B1 Rh3 Ta1 (space group Pm-3m, no. 221) by PBEsol (remark: without LO-TO splitting) → highest zone-center phonon frequency 618 cm⁻¹
Cu1 Hf1 Li1 Nb1 Sn4 (space group Pmm2, no. 25) by PET-OMat-S (machine-learned potential) (remark: without LO-TO splitting) → highest zone-center phonon frequency 427 cm⁻¹
Cu1 O2 Sr1 (space group Cmmm, no. 65) by SevenNet-l3i5 (machine-learned potential) (remark: without LO-TO splitting) → highest zone-center phonon frequency 494 cm⁻¹ [observed: Cu1 O2 Sr1 (Cmcm): highest zone-centre phonon 580 cm⁻¹ (single crystal, polarized far-infrared reflectivity fit)]
Fe4 Mn1 V5 (space group P4/mmm, no. 123) by SevenNet-l3i5 (machine-learned potential) (remark: without LO-TO splitting) → highest zone-center phonon frequency 281 cm⁻¹
Au2 La1 Si2 (space group P4/nmm, no. 129) by PBEsol (remark: without LO-TO splitting) → highest zone-center phonon frequency 347 cm⁻¹
Ba2 Hg1 Ir1 N1 (space group P4/mmm, no. 123) by HISS (remark: without LO-TO splitting) → highest zone-center phonon frequency 801 cm⁻¹
CO2 (space group Pbcn), at 1.5 GPa by r2SCAN+D3(BJ) (remark: without LO-TO splitting) → highest zone-center phonon frequency 2411 cm⁻¹ [observed: CO2 (alpha-CO2 (cubic), Pa-3): highest zone-centre phonon 2344 cm⁻¹ (film, 65 K, infrared transmission spectroscopy)]
MgPd2Ag (space group P4/mmm) by HSE06 (remark: without LO-TO splitting) → highest zone-center phonon frequency 228 cm⁻¹
Ga3AlNP3 (space group Pmm2) by GFN1-xTB (tight binding) (remark: without LO-TO splitting) → highest zone-center phonon frequency 408 cm⁻¹
Fe8 Ni1 Pt3 (space group P2/m, no. 10) by PET-OMat-S (machine-learned potential) (remark: without LO-TO splitting) → highest zone-center phonon frequency 262 cm⁻¹
Ag3 As2 La1 (space group P-3m1, no. 164) by PET-MAD-S 1.6 (machine-learned potential) (remark: without LO-TO splitting) → highest zone-center phonon frequency 158 cm⁻¹
Cu2 Hf1 P2 (space group P-3m1, no. 164), -1.5% biaxial strain in (0001), no Poisson relaxation by r2SCAN (remark: without LO-TO splitting) → highest zone-center phonon frequency 373 cm⁻¹
Gd2 In1 Pd6 (space group P-3m1, no. 164) by r2SCAN (remark: without LO-TO splitting) → highest zone-center phonon frequency 253 cm⁻¹
Co1 Fe2 Mn3 (space group P2/m, no. 10) by PET-OMat-S (machine-learned potential) (remark: not the ground state; without LO-TO splitting) → highest zone-center phonon frequency 259 cm⁻¹
Ir1 S2 Tl1 (space group P63/mmc, no. 194) by PET-OMat-S (machine-learned potential) (remark: without LO-TO splitting) → highest zone-center phonon frequency 306 cm⁻¹
Ba2 H2 Se1 (space group I4/mmm, no. 139) by PET-MAD-S 1.6 (machine-learned potential) (remark: without LO-TO splitting) → highest zone-center phonon frequency 858 cm⁻¹
Sr4Ga3Ge (space group Pmm2) by SevenNet-0 (machine-learned potential) (remark: without LO-TO splitting) → highest zone-center phonon frequency 151 cm⁻¹
Ag4 Al2 Y3 (space group C2/m, no. 12) by HSE06 (remark: without LO-TO splitting) → highest zone-center phonon frequency 284 cm⁻¹
ordered Sc0.5Ga0.5N (space group R-3m, no. 166) by PET-MAD-S 1.6 (machine-learned potential) (remark: without LO-TO splitting) → highest zone-center phonon frequency 674 cm⁻¹
C3H6N6O5 (space group P21/c), at 1.5 GPa by rVV10 (remark: without LO-TO splitting) → highest zone-center phonon frequency 3472 cm⁻¹
Co4 Ni1 Rh1 (space group P-6m2, no. 187) by LDA (remark: without LO-TO splitting) → highest zone-center phonon frequency 324 cm⁻¹
ordered Mg0.4Hg0.6S0.8Se0.2 (space group I-4m2, no. 119) by PBEsol (remark: without LO-TO splitting) → highest zone-center phonon frequency 346 cm⁻¹
LaIr2SnSi (space group I4mm) by PBEsol (remark: without LO-TO splitting) → highest zone-center phonon frequency 372 cm⁻¹
Nb3 Ru4 Sn1 (space group R-3m, no. 166) by PET-MAD-S 1.6 (machine-learned potential) (remark: without LO-TO splitting) → highest zone-center phonon frequency 200 cm⁻¹